La(CN2)Cl (P21/m): calculated and measured properties

Volume
- calculated, MACE-MPA-0 (machine-learned potential): 15.99 Å³/atom
- calculated, revTPSS: 15.94 Å³/atom
- calculated, r2SCAN+rVV10: 15.84 Å³/atom
- calculated, SevenNet-0 (machine-learned potential): 16.25 Å³/atom
- calculated, PET-OMAD-S (machine-learned potential): 15.98 Å³/atom
- calculated, r2SCANh: 16.02 Å³/atom
- calculated, DFT-PBE: 16.32 Å³/atom
- calculated, optPBE-vdW: 16.31 Å³/atom
- calculated, DFT (r2SCAN): 16.08 Å³/atom
- calculated, PET-MAD-S 1.6 (machine-learned potential): 16.08 Å³/atom
- calculated, DFT (LDA): 15.22 Å³/atom
- calculated, DFT-PBEsol: 15.51 Å³/atom
- calculated, hybrid DFT (HSE06): 16.04 Å³/atom
- calculated, AM05: 15.77 Å³/atom
- lab: 15.92 Å³/atom (diffraction)